[r²SCAN] HfGe (Immm): calculated band gap = 0.00 eV [experiment: HfGe (Pnma): band gap = 0 eV (metallic, no gap)]
[DFT-LDA] Al5 Ni4 Ti1 (P4/mmm) (remark: doubtful: it includes the strain energy of another functional's geometry): heat of formation = -0.65 eV per atom
[r²SCAN] Hg1 Mg1 Se4 Sn2 (Cmmm): density of states N(E) averaged over approximately EF ± 0.4 eV = 0.258 states/eV per atom, ΔE relative to the P2/m configuration = 8.407 meV atom⁻¹
[HSE06+D3(BJ)] O1 Sn1 (Pmn2_1), sheared by +2.25% between the [100] and [001] axes (remark: doubtful): directionally averaged hole effective mass (harmonic mean) = 0.662 m_0